DFT results

- Ga4As3Bi (P-43m): DFT (PBEsol) atomic volume 24.8 A^3/atom
- zirconium monotelluride (ZrTe) (F-43m): PET-OMat-S (machine-learned potential) atomic volume 34.4 A^3/atom [experiment: ZrTe (P-6m2): volume 23.68 Å³/atom (diffraction)]
- In3N2P (Cmc2_1): PET-OMAD-S (machine-learned potential) atomic volume 18.2 A^3/atom
- SrTeF6 (C2/m): PET-MAD-S 1.6 (machine-learned potential) atomic volume 20.9 A^3/atom
- SrSnSb2O8 (C2/m): DFT (r2SCAN) atomic volume 15.2 A^3/atom
- SrNiBr6 (R-3): DFT (PBEsol) atomic volume 27.7 A^3/atom
- hcp Fe (P63/mmc), spins up-up-down: DFT (PBEsol) atomic volume 9.8 A^3/atom [experiment: Fe (Im-3m): volume 11.78 Å³/atom (298 K, diffraction)]
- SnHg3S4 (Pmm2): SevenNet-0 (machine-learned potential) atomic volume 28.6 A^3/atom
- γ-germanium monoselenide (P6_3mc): rev-vdW-DF2 atomic volume 24.0 A^3/atom [experiment: GeSe (Pnma): volume 22.57 Å³/atom (diffraction)]
- MnPdPt2Ni2 (P2/m): DFT (PBEsol) atomic volume 13.1 A^3/atom
- CaFeSb2 (P4/nmm), under 1 GPa pressure: PET-OMat-S (machine-learned potential) atomic volume 23.2 A^3/atom
- NaBeP (P63/mmc): revTPSS atomic volume 17.2 A^3/atom
- Zr2RuPt3Si4 (P-4m2), under 20 GPa pressure: DFT (r2SCAN) atomic volume 14.7 A^3/atom
- WMn2InB4 (Pmmm): DFT (r2SCAN) (remark: doubtful) atomic volume 10.1 A^3/atom
- Mg3SnPb2As3Sb3 (Cm): DFT (PBEsol) atomic volume 31.3 A^3/atom
- B35 iron germanide, -3% axial strain in the [0001] direction: DFT (PBEsol) atomic volume 13.6 A^3/atom [experiment: unstrained FeGe (P213): volume 12.89 Å³/atom (diffraction)]
- Zr5SnN8 (F-43m): rev-vdW-DF2 atomic volume 13.6 A^3/atom
- ZrNbP2 (P-6m2), under 5 GPa pressure: MACE-MPA-0 (machine-learned potential) atomic volume 16.3 A^3/atom
- Ir2Te (P6_3/mmc): SevenNet-l3i5 (machine-learned potential) atomic volume 19.1 A^3/atom
- In5N2As2Sb (R3m): DFT (r2SCAN) atomic volume 24.1 A^3/atom
- ordered Zr0.5Ti0.5PtPd2 (P4/mmm): DFT (PBEsol) atomic volume 15.2 A^3/atom
- Au2InBi3 (P4/mmm): r²SCAN+D4 atomic volume 25.4 A^3/atom
- C4H5NO3 (P2_12_12_1), under 4 GPa pressure: r²SCAN+D3(BJ) atomic volume 7.6 A^3/atom [experiment: C4H5NO3 (P212121) at ambient pressure: volume 9.60 Å³/atom (295 K, diffraction)]
- Cs2HfO3 (Cmce): MACE-MPA-0 (machine-learned potential) atomic volume 25.8 A^3/atom
- ordered Ta0.25Nb0.75CoP (Pm), under 3 GPa pressure: DFT (r2SCAN) atomic volume 12.4 A^3/atom
- Fe5Pt4Ni4 (I4/m), at 8 GPa: MACE-MPA-0 (machine-learned potential) atomic volume 12.5 A^3/atom
- FeAg3F7 (Cmmm): DFT (r2SCAN) atomic volume 14.0 A^3/atom
- orthorhombic InS (Pnnm): DFT (r2SCAN) atomic volume 24.6 A^3/atom [experiment: volume 23.29 Å³/atom (diffraction)]
- HfTa2Co3Zn6 (Cmm2): PET-OMat-S (machine-learned potential) atomic volume 14.6 A^3/atom
- La2Cu6Al (P-3m1): PET-MAD-S 1.6 (machine-learned potential) atomic volume 17.2 A^3/atom
- Bi4SeSTe4 (C2/m), C2/m order with 67% unlike pairs: PET-MAD-S 1.6+D3(BJ) (machine-learned potential) atomic volume 32.4 A^3/atom
- CrPt4RhP (P4/mmm): DFT (r2SCAN) atomic volume 14.8 A^3/atom